Computed values

## tetragonal potassium tellurate [No. 121]
DFT-LDA results
volume: 24.2 Å³/atom
observed: K2TeO4 (Pnma): volume = 18.52 Å³/atom (diffraction)

## orthorhombic CuLaO$_{3}$ [No. 40]
revPBE0 results
volume: 14.1 Å³/atom
observed: CuLaO3 (P4/mmm): volume = 11.59 Å³/atom (diffraction)

## tetragonal MgRb$_{2}$Cl$_{4}$ [No. 139]
r²SCAN results
volume: 28.9 Å³/atom

## monoclinic AuTlI$_{2}$ [No. 12], [001] axis strained uniaxially by -0.5%
r²SCAN results
volume: 42.4 Å³/atom

## PtTe5 [Cmmm], at 1.5 GPa
optPBE-vdW results
volume: 29.9 Å³/atom

## orthorhombic SnBiAgS$_{4}$ [No. 74]
PET-OMAD-S (machine-learned potential) results
volume: 23.8 Å³/atom

## Ba2AuAlO4 [P4/mmm]
MACE-MPA-0 (machine-learned potential) results
volume: 16.3 Å³/atom

## monoclinic K$_{2}$Fr$_{2}$BrCl$_{3}$ [No. 6]
HSE results
volume: 40.0 Å³/atom

## HfAl3 [Pm-3m], at 12 GPa
MACE-MPA-0 (machine-learned potential) results
volume: 15.6 Å³/atom

## orthorhombic Zn$_{2}$Cd$_{2}$S$_{3}$Se [No. 35], [010] axis strained uniaxially by +2.4%
GGA-PBEsol results
volume: 22.8 Å³/atom

## tetragonal NiRh$_{2}$Ta [No. 123]
PET-OMat-S (machine-learned potential) results
volume: 14.0 Å³/atom

## hexagonal Ga$_{3}$AuMg$_{3}$Ge$_{2}$ [No. 189]
r2SCAN+SOC results
volume: 18.1 Å³/atom